Computed values

r2SCAN+D3(BJ) predicts that C10H16N2O3Te4 (space group C2/c) has an average volume per atom of 12.9 Å³/atom.

DFT-PBEsol gives Nb2WO8 (space group Cm) an average volume per atom of 14.0 Å³/atom.

r2SCAN+D3(BJ) predicts that CH2ClI (space group Pna2_1) ((001) in-plane biaxial strain of +0.5%) has an average volume per atom of 19.9 Å³/atom. Measurements on unstrained CH2ClI (Pna21) find a volume of 20.71 Å³/atom (180 K, diffraction).

BEEF-vdW gives V3Mo2 (space group R-3m) an average volume per atom of 14.4 Å³/atom.

DFT-r2SCAN gives Ag3Ti2 (space group I4/mmm) (P = 10 GPa) an average volume per atom of 16.0 Å³/atom.

DFT-PBEsol gives beta-zirconium an average volume per atom of 21.8 Å³/atom. As measured, Zr (Im-3m) has a volume of 23.72 Å³/atom (diffraction).

DFT-r2SCAN gives SrGaTaS5 (space group C2/c) an average volume per atom of 23.4 Å³/atom.

SG4 predicts that Al2Cu5Ni (space group Pmmm) has an average volume per atom of 11.9 Å³/atom.